Computed values

CsRb₃H₄ (Pm3̄m), neutral point defect Hᵢ, vs. pure elements, 32 atoms/cell by DFT (PBEsol) => ΔE_f 0.98 eV
YLuTa2O8 (P2), neutral Li interstitial, 24-atom cell, from the pure elements by optB88-vdW (remark: doubtful: it includes the strain energy of another functional's geometry) => ΔE_f 0.63 eV
ScInGa₄Al₆N₁₂ (P1) by DFT (LDA) => atomic volume 11.2 Å³/atom
PdNi5 (C2/m), (100) surface, 15.1 Å film by DFT (PBE) => WF 4.12 eV
Mn₂ZnS₃ (Immm) by DFT (LDA) (remark: not the ground state) => density of states N(E) averaged over approximately E_F ± 0.2 eV 0.514 states/eV per atom, DOS spin polarization near E_F -13.12 %, largest local spin magnetic moment μ_spin 4.300 Bohr magnetons
B3Al2As5 (C2), Ge substituting for B (site 2 of 2), 16.7% Ge by PBE+D3(BJ) => theoretical widest band gap in the vicinity of the Fermi level 0.766 eV, theoretical energy gap between occupied and unoccupied states 0.000 eV
Pb3GeSi3C5 (P3m1), neutral Pb vacancy (site 1 of 3), 36-atom cell, from the pure elements by DFT (LDA) (remark: doubtful: it includes the strain energy of another functional's geometry) => ΔE_f 5.35 eV
(0001)-oriented Hg₃Li surface (P6₃/mmc), slab thickness = 9.6 Å by DFT (PBE) => WF 3.88 eV
NiZrF6 (Fm-3m), Cr substituting for Ni, 1 in 4 by DFT (PBE) => cell parameter a 8.115 Å, average distance from the impurity site to the 6 nearest atoms 2.003 Å, per-atom volume change ΔV/V_0 1.434 %
HfZrSi2O8 (I-4), P substituting for O (site 1 of 2), 1 in 16 by DFT (PBE) => theoretical widest band gap in the vicinity of the Fermi level 1.322 eV, theoretical energy gap between occupied and unoccupied states 0.514 eV
GaTeCl, point defect Sn_Ga in a sheet, 1 in every 12 substituted by DFT (r2SCAN) => cell parameter a 4.142 Å, lattice parameter b 5.975 Å, thickness d from the bottommost to the topmost atom 5.355 Å, average nearest-neighbor distance at the doped site 2.397 Å, relative variation of the area per atom 2.146 %
(0001)-oriented 4H-Ge surface (P6₃/mmc), film thickness: 13.1 Å, termination: H by DFT (PBE) (remark: doubtful: it includes the strain energy of another functional's geometry) => surface energy referenced to the bulk and molecular H₂ 0.240 J m-2
(112̄0)-oriented Pb₂SSe surface (P3m1), slab thickness = 7.6 Å by DFT (PBEsol) => theoretical E_g 1.53 eV [measured: bulk PbS0.5Se0.5 (alloy, Fm-3m): band gap 0.33 eV (300 K)]
CaWO₄ (I4₁/amd) by DFT (PBE) => orientationally averaged electronic relative permittivity ε_r,∞ 3.212 [measured: CaWO4 (scheelite, I41/a): electronic permittivity 3.75 (along c)]
In₂PAs (R3m) by SevenNet-l3i5+D3(BJ) (machine-learned potential) => atomic volume 27.1 Å³/atom
Zn₂Sn₃O₈ (P6₃mc), point defect P_O (next to 3 Sn), 1 in every 16 substituted by MS2 => cell spin magnetic moment 1 Bohr magnetons, largest local spin magnetic moment μ_spin 0.280 Bohr magnetons
3C-SiC by CHGNet 0.3.0 (machine-learned potential) => bulk modulus B 219 GPa [measured: bulk modulus 227 GPa (3C, Raman)]
(112̄0)-oriented SnSi₃ surface (P3m1), film thickness: 4.0 Å, termination: H by DFT (LDA) => ionisation energy 5.58 eV
Ruddlesden-Popper Sr2TiO4 (I4/mmm), (001) surface, 6.3 Å film by DFT (PBEsol) => surface energy 0.73 J m-2
K₄ZnP₂ (R3̄m) by DFT (PBE) => atomic volume 34.9 Å³/atom [measured: volume 34.53 Å³/atom (diffraction)]
(112̄0)-oriented SrAl₂Si₂ surface (P3̄m1), slab thickness = 12.5 Å by PBE+D3 => EA 3.43 eV
ZnNiCr₄Se₈ (F4̄3m) by DFT (PBE) (remark: doubtful) => atomic volume 20.4 Å³/atom
(1 1 0)-oriented B2 AlRu surface (Pm3̄m), slab thickness = 10.6 Å by DFT (PBEsol) => density of states N(E) averaged over approximately E_F ± 0.2 eV 0.961 states/eV per atom
Zr₂AlP (Pmn2₁) by PET-MAD-S 1.6 (machine-learned potential) => bulk modulus B 127 GPa
SnMoS₄ (P6̄m2), point defect Bi_Sn, -2% (0001) epitaxial strain, dopant fraction 1/4 by PBE+D3(BJ) (remark: doubtful) => cell spin magnetic moment 0.327 Bohr magnetons, largest local spin magnetic moment μ_spin 0.031 Bohr magnetons
CaCu5-type LaCo₅ (P6/mmm) by DFT (LDA) => density of states N(E) averaged over approximately E_F ± 0.4 eV 1.620 states/eV per atom, DOS spin polarization near E_F -58.36 %, largest local spin magnetic moment μ_spin 1.371 Bohr magnetons [measured: ordered moment 1.6 μB (for Co, 293 K, time-of-flight neutron powder diffraction)]
HfTiO₄ (I4₁/a) by optB88-vdW => E_f -3.65 eV/atom [measured: HfTiO4 (orthorhombic alpha-PbO2 type, disordered, Pbcn): formation enthalpy -3.513 eV/atom (powder, 298 K, oxide-melt solution calorimetry with tabulated oxide enthalpies)]
Ga₃AlO₆ (Cm), point defect Si_Ga (site 3 of 3), 1 in every 9 substituted by DFT (PBE) (remark: doubtful: it includes the strain energy of another functional's geometry) => ΔE_sub -0.57 eV
TaWS₄ (Cm), 2D form, 1L by PBE+D3(BJ) => density of states N(E) averaged over approximately E_F ± 0.2 eV 0.411 states/eV per atom
InGaAlSb₃ (P3m1), neutral point defect V_Al, 24-atom simulation cell by r2SCAN+D4 => theoretical energy gap between occupied and unoccupied states 0.000 eV
α-V2O5 (Pmmn), (010) surface, 5.8 Å film by DFT (PBEsol) => ionisation energy 6.64 eV
In3PAsSb (P3m1), (11-20) surface, 4.3 Å film by DFT (PBEsol) => theoretical E_g 1.43 eV